Ag4Zn2Sn2S2Te5I (P1), close pair
functional: HSE06
calculated widest gap near the Fermi level: 0.717 eV
calculated gap between filled and empty levels: 0.717 eV

AlAsO4 (Cmmm, no. 65), N_O (next to 2 Al and 1 As), site fraction 1/32
functional: r2SCAN0
calculated widest gap near the Fermi level: 4.702 eV
calculated gap between filled and empty levels: 4.702 eV
net spin moment of the cell: 1 μB
largest spin moment on one atom: 0.695 μB

In3Ga3AlP7 (R3m, no. 160), Zn_In (site 3 of 3), site fraction 1/9
functional: PBEsol
remark: doubtful: it relaxed to a cell whose proportions differ from the given one's by over 8%
calculated widest gap near the Fermi level: 0.826 eV
calculated gap between filled and empty levels: 0.000 eV

Cd2SnO4 (Pbam, no. 55)
functional: HSE03
calculated widest gap near the Fermi level: 1.867 eV
calculated gap between filled and empty levels: 1.867 eV

In4Ga3AlSb8 (Pm, no. 6), In_Ga^0 (site 2 of 3), 32 atoms/cell
functional: HSE06
calculated widest gap near the Fermi level: 0.463 eV
calculated gap between filled and empty levels: 0.463 eV

In7HgP4As4 (P1, no. 1), small pair separation
functional: r2SCAN
calculated widest gap near the Fermi level: 0.234 eV
calculated gap between filled and empty levels: 0.000 eV

MgSiO3 post-perovskite (Cmcm, no. 63), Bi_Si, 25% Bi-doped
functional: GW (G₀W₀@r2SCAN)
calculated widest gap near the Fermi level: 2.847 eV
calculated gap between filled and empty levels: 2.583 eV
measured: undoped MgSiO3 (enstatite, Pbca): band gap = 8.8 eV (300 K, normal-incidence specular reflectance)

ordered Ge0.5Si0.5O2 (I-4, no. 82), Sn_Ge, site fraction 1/5
functional: r2SCAN
calculated widest gap near the Fermi level: 4.939 eV
calculated gap between filled and empty levels: 4.939 eV

PbAl2ZrO6 (R3)
functional: HSE06
calculated widest gap near the Fermi level: 4.326 eV
calculated gap between filled and empty levels: 4.326 eV

Cu2WO4 (P-1, no. 2), Be_Cu (site 1 of 5), site fraction 1/8
functional: PBEsol
calculated widest gap near the Fermi level: 0.879 eV
calculated gap between filled and empty levels: 0.030 eV
measured: undoped Cu2WO4 (P1): band gap = 1.97 eV (powder, diffuse reflectance)

HgBr2 (P-3m1, no. 164), V_Br^0, 27 atoms/cell
functional: vdW-DF2
calculated widest gap near the Fermi level: 1.212 eV
calculated gap between filled and empty levels: 0.000 eV
measured: undoped HgBr2 (Cmc21): band gap = 3.3 eV

Sr3Sn2O7 (Cmcm, no. 63), Bi_Sr (5-fold site), site fraction 1/6
functional: HSE06
calculated widest gap near the Fermi level: 3.382 eV
calculated gap between filled and empty levels: 0.000 eV

Mg2Al4Ti2SO11 (P1), far pair
functional: MN15
calculated widest gap near the Fermi level: 5.617 eV
calculated gap between filled and empty levels: 5.617 eV

Pb3SnSeTe3 (P4mm, no. 99), Sb_Te (next to 6 Pb), site fraction 1/12
functional: HSE06
calculated widest gap near the Fermi level: 0.284 eV
calculated gap between filled and empty levels: 0.000 eV

Fr2TaSCl5 (I4mm, no. 107), Br_Cl (site 1 of 2), site fraction 1/20
functional: r2SCAN
calculated widest gap near the Fermi level: 2.656 eV
calculated gap between filled and empty levels: 2.656 eV

AlB2P3 (Pmm2), Ga substituting for Al, 1 in 8
functional: evGW0@PBEsol
calculated widest gap near the Fermi level: 1.080 eV
calculated gap between filled and empty levels: 1.080 eV

Ba2H3Br (P-3m1, no. 164), O_H (12-fold site), 16.7% O-doped
functional: DD-RSH-CAM
calculated widest gap near the Fermi level: 3.127 eV
calculated gap between filled and empty levels: 0.000 eV
net spin moment of the cell: 1 μB
largest spin moment on one atom: 0.721 μB

AcFBrI, S_F in a sheet, site fraction 1/9
functional: HISS
calculated widest gap near the Fermi level: 2.725 eV
calculated gap between filled and empty levels: 1.996 eV
net spin moment of the cell: 1 μB
largest spin moment on one atom: 0.647 μB

MgVI4 (R-3m, no. 166), Sc_Mg, site fraction 1/4
functional: rVV10
calculated widest gap near the Fermi level: 0.965 eV
calculated gap between filled and empty levels: 0.000 eV

InFeB2O6 (R-3, no. 148)
functional: vdW-DF
remark: not the ground state
calculated widest gap near the Fermi level: 0.753 eV
calculated gap between filled and empty levels: 0.753 eV

rock-salt ZnO (Fm-3m, no. 225), Y_Zn, 6.25% Y-doped
functional: LDA
calculated widest gap near the Fermi level: 1.032 eV
calculated gap between filled and empty levels: 0.000 eV
measured: undoped ZnO (wurtzite, P63mc): band gap = 3.37 eV (bulk)

Ga5AlN5As (P3), In substituting for Ga (site 3 of 3), 6.67% In
functional: HSE06
calculated widest gap near the Fermi level: 2.308 eV
calculated gap between filled and empty levels: 2.308 eV

NaAg3HfS4 (P-43m, no. 215), V_Ag^0, 36 atoms/cell
functional: HSE06
calculated widest gap near the Fermi level: 2.494 eV
calculated gap between filled and empty levels: 0.000 eV

ordered GeS0.125Se0.875 (Pm, no. 6)
functional: HSE06
calculated widest gap near the Fermi level: 1.410 eV
calculated gap between filled and empty levels: 1.410 eV